First-principles data

With DD-PBE0, we obtain for monoclinic HgMoO₄ in C2/c a calculated minimum vertical band gap of 4.167 eV.
Calculations on orthorhombic FeS₂ (+1.5% equibiaxial strain in (001)) with DFT-HSE06 yield a calculated minimum vertical band gap of 3.003 eV.
With DSH, we obtain for monoclinic PNO in Cc (+2% equibiaxial strain in (001)) a calculated minimum vertical band gap of 8.965 eV.
Calculations on GaGe2Sb in I-42d with DFT-HSE06 (remark: doubtful) yield a calculated minimum vertical band gap of 0.258 eV.
Calculations on tetragonal ordered Hf₀.₅Ti₀.₅SiO₄ in I-4m2 (with the lattice vectors of HfSnSi₂O₈) with DFT-HSE06 yield a calculated minimum vertical band gap of 4.195 eV.
With DFT-HSE06, we obtain for trigonal ordered Ge₀.₇₅Si₀.₂₅ in P3m1 a calculated minimum vertical band gap of 0.746 eV.
Calculations on rhombohedral K₂InBiCl₆ in R3 with DD-r2SCANH yield a calculated minimum vertical band gap of 4.176 eV.
With DD-r2SCANH, we obtain for monoclinic Sr₂Ca₄TeSe₅ in C2 (strained +2.25% in shear between [100] and [010]) a calculated minimum vertical band gap of 4.029 eV.
Calculations on hexagonal LiO in P-62m with AM05 yield a calculated minimum vertical band gap of 2.702 eV. In experiments on LiO (P63/mmc), the optical gap is 3.0 eV (powder, 295 K, UV/Vis diffuse reflectance).
Calculations on cubic SnHg₃S₄ in P-43m with WC yield a calculated minimum vertical band gap of 0.989 eV.
With PBE0, we obtain for tetragonal CdAs₂ in I4₁22 (-2% equibiaxial strain in (001)) a calculated minimum vertical band gap of 2.020 eV.
Calculations on stannite-type Cu₂ZnSiTe₄ (uniaxially strained by -0.75% along [110]) with GLLB-SC yield a calculated minimum vertical band gap of 0.882 eV. Experiment gives unstrained Cu2ZnSiTe4 (stannite, I-42m) a band gap of 1.47 eV (300 K, direct).
Calculations on rhombohedral Na₂SrPbBr₆ in R3 with optB86b-vdW yield a calculated minimum vertical band gap of 3.892 eV.
With DFT-PBEsol, we obtain for rhombohedral ordered Ba₀.₈Ca₀.₂Se in R-3m a calculated minimum vertical band gap of 2.086 eV.
With EV93, we obtain for rhombohedral RbYSTe in R3m (with the lattice vectors of CsYSTe) a calculated minimum vertical band gap of 2.207 eV.
Calculations on tetragonal SnBr₄ in I-42m with r2SCAN+D3(BJ) yield a calculated minimum vertical band gap of 2.927 eV.
Calculations on monoclinic Rb₂TlInO₄ in P2/m with DFT-HSE06 yield a calculated minimum vertical band gap of 2.707 eV.
With HSEsol, we obtain for rhombohedral La₂SrSnO₆ in R-3 a calculated minimum vertical band gap of 5.743 eV.
Calculations on NaCl-type MgSe with DD-r2SCANH yield a calculated minimum vertical band gap of 4.329 eV. Experimentally, MgSe (zinc blende, F-43m) has a band gap of 4.05 eV (300 K).
Calculations on cubic Rb₃SeO₄F in P-43m with B3PW91 yield a calculated minimum vertical band gap of 6.334 eV.
With DFT (LDA), we obtain for Ba2ZnF6 in P-3m1 (+1.5% uniaxial strain along [0001], other dimensions held) a calculated minimum vertical band gap of 6.238 eV.
Calculations on trigonal Al₃B₃P₄As₂ in P3m1 with HSEsol yield a calculated minimum vertical band gap of 1.490 eV.
Calculations on rhombohedral ordered Mg₀.₂Cd₀.₈S₀.₄Te₀.₆ in R3m with DFT-HSE06 yield a calculated minimum vertical band gap of 0.964 eV.
With DFT-r2SCAN, we obtain for cubic NaCdIrH₆ in F-43m (at 5 GPa) a calculated minimum vertical band gap of 4.246 eV.
Calculations on trigonal ZrHfGeS₆ in P3m1 (with the lattice vectors of ZrTiGeS₆) with GW (G0W0 from HSE06) yield a calculated minimum vertical band gap of 2.248 eV.
With DFT-PBEsol, we obtain for tetragonal B₄NAs₂Sb in I-42m (at 0.5 GPa) a calculated minimum vertical band gap of 1.310 eV.
Calculations on hexagonal K₂HfH₆ in P-62m with DFT-HSE06 yield a calculated minimum vertical band gap of 5.256 eV.
Calculations on rhombohedral Zn₂AlBiO₆ in R3 with r2SCAN0 yield a calculated minimum vertical band gap of 3.317 eV.
With HSE06+D3(BJ), we obtain for orthorhombic P in Amm2 (+1% equibiaxial strain in (001)) a calculated minimum vertical band gap of 1.858 eV. As measured, unstrained P (A17, Cmce) has a band gap of 0.3 eV.
Calculations on RbKCd2P2 in P-3m1 with DFT-HSE06 yield a calculated minimum vertical band gap of 1.021 eV.
With HSEsol, we obtain for tetragonal Ga₂AlP₂Sb in I-4m2 (at 4.5 GPa) a calculated minimum vertical band gap of 1.285 eV.
Calculations on cubic Mg₃NSb in Pm-3m with DFT-r2SCAN yield a calculated minimum vertical band gap of 1.328 eV. As measured, Mg3NSb (Pm-3m) has a smallest direct gap of 1.3 eV (film, 295 K, optical absorption onset).